compound & space group & system & theory & remark & result & experimental value \\
\hline
BaCdAg2Te2F2 & P4mm & - & r²SCAN & - & volume 22.8 Å³ per atom & - \\
Mn3Si & Fm-3m & +1% biaxial strain in the (001) plane & GGA-PBEsol & doubtful & density of states within about 0.2 eV of the Fermi level 0.971 states/eV per atom; mean Fermi velocity 1.766 10⁵ m/s; spin polarisation near the Fermi level 75.65 %; largest spin moment on one atom 2.289 μB; magnetocrystalline anisotropy (positive for an easy axis) -0.005 meV/atom; magnetocrystalline anisotropy per volume (positive for an easy axis) -0.078 MJ/m³ & unstrained Mn3Si (Fm-3m): ordered moment 0.19 μB (single crystal, for Mn, single-crystal neutron diffraction) \\
orthorhombic Zr$_4$N & Cmce & - & MACE-MPA-0 (machine-learned potential) & - & lowest optical phonon at the zone centre (negative if imaginary) 65.62 cm⁻¹ & - \\
Sr2ScAuO6 & Fm-3m & - & GGA-PBEsol & doubtful & mean electron effective mass 0.51 electron masses & - \\